{"compound": "C3H9In", "space_group": "P4_2/n", "method": "DD-r2SCANH+SOC", "calculated band gap Eg [eV]": 6.23}
{"compound": "In2Cu5ZnCa4", "space_group": "Amm2", "system": "using the Ca4ZnCu5Al2 cell parameters", "method": "r2SCAN", "calculated band gap Eg [eV]": 0.00}
{"compound": "WPd8", "space_group": "I4/mmm", "system": "+3.6% shear strain between [100] and [001]", "method": "r2SCAN", "calculated band gap Eg [eV]": 0.00}
{"compound": "N", "space_group": "P-1", "method": "rev-vdW-DF2", "calculated band gap Eg [eV]": 6.61, "experiment": "N2 (Pa-3): optical gap 8.5 eV (film, 6 K, VUV absorption)"}
{"compound": "NbSbO5", "space_group": "P4/nmm", "system": "using the NbVO5 cell parameters", "method": "PBEsol", "remark": "doubtful: two programs disagree under PBEsol", "calculated band gap Eg [eV]": 2.13}
{"compound": "Pt2NbS4Se2", "space_group": "C2/m", "system": "under 6 GPa", "method": "HSE06+D3(BJ)", "calculated band gap Eg [eV]": 0.00}
{"compound": "Sn3Si3N8", "space_group": "C2", "system": "+0.5% strain applied along the [001] axis", "method": "HSE06", "calculated band gap Eg [eV]": 2.79}
{"compound": "AlGa2In5N8", "space_group": "P3m1", "system": "shear strain of +3.38% between the [1-100] and [11-20] directions", "method": "r2SCAN", "calculated band gap Eg [eV]": 0.44}
{"compound": "BiSr3O6", "space_group": "R-3", "system": "+1% [0001] uniaxial strain, lateral dimensions fixed", "method": "LDA", "calculated band gap Eg [eV]": 0.00}
{"compound": "Ti2MnIr2PdAl2", "space_group": "P-4m2", "system": "+2.4% biaxial strain in the (001) plane", "method": "optB88-vdW", "calculated band gap Eg [eV]": 0.00}
{"compound": "HfZrSi4C6", "space_group": "Cm", "system": "+2% biaxial strain in the (001) plane, other dimensions held", "method": "GW (G0W0 from r2SCAN)", "calculated band gap Eg [eV]": 1.09}
{"compound": "Ca2Co3Cd", "space_group": "R-3m", "system": "spins parallel", "method": "HISS", "calculated band gap Eg [eV]": 0.00}
{"compound": "Al6As5Sb", "space_group": "Pm", "method": "HSE06", "calculated band gap Eg [eV]": 1.56}
{"compound": "MgRb2F2I2", "space_group": "I4/mmm", "method": "HSE06", "calculated band gap Eg [eV]": 4.60}
{"compound": "Pt2Hf2S3Se5", "space_group": "P3m1", "method": "HLE17", "calculated band gap Eg [eV]": 0.44}
{"compound": "Li2SrSnSe4", "space_group": "I-42m", "method": "WC", "calculated band gap Eg [eV]": 1.43}
{"compound": "Al2PAs", "space_group": "P3m1", "method": "mBJ", "calculated band gap Eg [eV]": 2.30}
{"compound": "Ga2ZnS2TeSe", "space_group": "P1", "system": "+1.6% [001] uniaxial strain, lateral dimensions fixed", "method": "SCAN+rVV10", "calculated band gap Eg [eV]": 1.84}
{"compound": "ZnNaP", "space_group": "P-6m2", "method": "HSE06", "calculated band gap Eg [eV]": 1.21}
{"compound": "ReV2S6", "space_group": "Cm", "method": "HSEsol+SOC", "calculated band gap Eg [eV]": 0.00}
{"compound": "InGa3Te2Se2", "space_group": "Cm", "system": "-3% uniaxial strain along [010]", "method": "r2SCAN+rVV10", "calculated band gap Eg [eV]": 0.66}
{"compound": "NbTaO4", "space_group": "R3m", "method": "HISS+SOC", "calculated band gap Eg [eV]": 0.00}
{"compound": "MnCoLi2", "space_group": "P4/mmm", "method": "PBEsol+SOC", "calculated band gap Eg [eV]": 0.00}
{"compound": "C10H10FeN4O10", "space_group": "P-1", "system": "under 3 GPa", "method": "r2SCAN+rVV10", "calculated band gap Eg [eV]": 0.34}
{"compound": "PtCoMnMg", "space_group": "P-42m", "system": "under biaxial strain of -1% in the (100) plane", "method": "HSE06", "calculated band gap Eg [eV]": 0.00}
{"compound": "ZnCu2SiSSe3", "space_group": "Cc", "method": "GW (G0W0 from HSE06)", "calculated band gap Eg [eV]": 1.74}
{"compound": "SiSn", "space_group": "Cm", "system": "under biaxial strain of -1.5% in the (001) plane", "method": "LDA", "calculated band gap Eg [eV]": 0.00}
{"compound": "CTe2 (carbon ditelluride)", "space_group": "Pbcn", "system": "under 2 GPa", "method": "HSE06+D3(BJ)", "remark": "doubtful: it relaxed to a cell whose proportions differ from the given one's by over 8%", "calculated band gap Eg [eV]": 0.00}
{"compound": "ReMoSe4", "system": "two-dimensional crystal", "method": "LDA", "calculated band gap Eg [eV]": 0.00}
{"compound": "Be3MgGe4P8", "space_group": "C2", "method": "GLLB-SC", "calculated band gap Eg [eV]": 1.70}
{"compound": "CdMnSn", "space_group": "P4/nmm", "method": "HSEsol", "remark": "not the ground state", "calculated band gap Eg [eV]": 0.00}
{"compound": "TiPb2O4", "space_group": "I4/mmm", "system": "under 12 GPa", "method": "HSE06", "calculated band gap Eg [eV]": 2.23}